DFT results

Rh3Pt (P6_3/mmc) was studied in WC, where its D(E) averaged from about 0.2 eV below to about 0.2 eV above E_F equals 1.884 states/eV per atom.
Within DFT-LDA, a (010)-oriented surface of SnSi8C (Cm) (7.4 Å thick) (remark: doubtful: it includes the strain energy of another functional's geometry) is found to have a surface energy σ of 1.33 J m-2.
Within DFT (PBEsol), a neutral Li vacancy (VLi) (next to 4 Li and 4 Mg) in Li2MgSi (F-43m) (64-atom supercell, elemental reference states) is found to have a defect formation energy of 0.02 eV.
Substitutional Au on the In site (AuIn) in corundum-type In2S3 (1/12 substitution) was studied in evGW0@r²SCAN, where its theoretical largest spacing between adjacent energy levels near the Fermi level equals 1.214 eV and its theoretical gap between the highest occupied and lowest unoccupied levels equals 1.214 eV. In the lab, undoped In2S3 (I41/amd) shows a band gap of 2.12 eV (powder, optical characterisation).
Within HSE06 hybrid DFT, HgAl2Te2Se2 (P1) is found to have a direction-averaged hole mass m_h (harmonic mean) of 0.822 m₀.
Within r2SCAN meta-GGA, a neutral Au-on-Rb antisite in RbK3Au2P2 (Pm) (32-atom cell) is found to have an average outward breathing displacement of the defect's nearest neighbours of -0.130 Å and a maximum displacement of a host atom from its unrelaxed position of 0.964 Å.
Within HSE06 hybrid DFT, a neutral Mg vacancy (VMg) in MgPt3 (I4/mmm) (32-atom supercell) is found to have a D(E) averaged from about 0.4 eV below to about 0.4 eV above E_F of 0.536 states/eV per atom.
Within r²SCAN+rVV10, substitutional Cu on the Al site (CuAl) in FeSi-type PdAl (1/16 substitution) is found to have a substitution energy of 1.77 eV.
Within HSE06 hybrid DFT, a neutral In vacancy in V6MnIn (Pm-3) (32-atom cell, from the pure elements) (remark: doubtful: it includes the strain energy of another functional's geometry) is found to have a defect formation energy of 3.24 eV.
Ag2ZnAsSe3S (P1) was studied in BEEF-vdW (remark: doubtful: it includes the strain energy of another functional's geometry), where its E_form equals -0.18 eV/atom.
Within HISS, a (11-20)-oriented surface of ordered CdS0.4Se0.6 (R3m) (4.2 Å thick) is found to have an ionization potential of 6.70 eV.
A neutral Rb vacancy in CsRbAuP (P21/m) (32-atom cell) was studied in r2SCAN meta-GGA (remark: doubtful: the moment doesn't fit the electron count, so bands are partly filled on this k-mesh), where its net spin magnetization integrated over the cell equals 0.755 μ_B and its maximum spin magnetic moment on a single atom equals 0.089 μ_B.
Within BLYP, VMoSn3Te10 (Cm) is found to have a D(E) averaged from about 0.4 eV below to about 0.4 eV above E_F of 0.625 states/eV per atom, a spin polarization ratio near the Fermi energy of 11.18 % and a maximum spin magnetic moment on a single atom of 1.252 μ_B.
Within HSE06 hybrid DFT, Co3IrSb4P4 (P1) is found to have a theoretical band gap of 0.59 eV.
Within rVV10, a 2D slab of ZrS2 (R-3m) (1 monolayer) is found to have a theoretical lowest direct band-gap energy E_dir of 1.681 eV.
GdCoPb3 (Fmm2) was studied in DFT (PBEsol), where its atomic volume equals 25.0 Å^3/atom.
Sr3Al3Ge2NbO14 (P321) was studied in r2SCAN meta-GGA, where its unit-cell edge length a equals 8.328 Å, its lattice parameter c equals 5.047 Å, its crystal density equals 4.414 g/cm^3, its ⟨d_NN⟩ equals 1.866 Å and its avg. distance from Ge to its 4 NNs equals 1.756 Å.
Within DFT (PBEsol), a (10-10)-oriented surface of TiTaAl (P6_3/mmc) (3.9 Å thick) is found to have a D(E) averaged from about 0.2 eV below to about 0.2 eV above E_F of 1.291 states/eV per atom.
Within rVV10, substitutional Cl on the S site (ClS) (site 1 of 3) in Ti3InS6 (P-3m1) (1/24 substitution) is found to have a substitution energy of -0.31 eV.
Within r²SCAN+SOC, a neutral H interstitial in Sc4Pt3Ag (R-3m) (32-atom cell) is found to have a D(E) averaged from about 0.4 eV below to about 0.4 eV above E_F of 0.582 states/eV per atom.
Sr3Cr2O8 (C2) was studied in DFT (PBEsol), where its E_form equals -2.56 eV/atom.
A neutral S-on-Se antisite (SSe) in Cu2CdSnS3Se (Cm) (32-atom supercell, elemental reference states) was studied in r2SCAN meta-GGA, where its defect formation energy equals -0.18 eV.
Hf3Ga3Al4Tl2 (F222) was studied in DFT (PBEsol), where its E_form equals -0.28 eV/atom.
Substitutional Nb on the Ti site (NbTi) (14-fold site) in Ti3Co4Zn (R-3m) (1/12 substitution) was studied in r2SCAN meta-GGA, where its substitution energy equals 0.61 eV.